Zr3Te5Se (R3) by r²SCAN+D3(BJ) → density 6.074 g/cm³, mean distance to the nearest neighbour 2.804 Å, lattice constant a 6.839 Å, lattice constant c 20.06 Å, mean distance from the Zr site to its 6 nearest neighbours 2.867 Å
L12 VIr3 by GGA-PBEsol → density 19.05 g/cm³, mean distance to the nearest neighbour 2.684 Å, lattice constant a 3.796 Å, mean distance from the Ir site to its 12 nearest neighbours 2.684 Å [expt.: a = 3.81 Å (diffraction)]
Cu3AsO2Se2 (C2) by r²SCAN → density 5.894 g/cm³, mean distance to the nearest neighbour 1.994 Å, lattice constant a 12.54 Å, lattice constant b 5.467 Å, lattice constant c 3.919 Å, β of the conventional cell 107.2 °
intermetallic MnPd2Ga (Fm-3m) by r²SCAN → density 9.589 g/cm³, mean distance to the nearest neighbour 2.668 Å, lattice constant a 6.160 Å, mean distance from the Ga site to its 8 nearest neighbours 2.668 Å [expt.: a = 6.164 Å (130 K, powder X-ray diffraction)]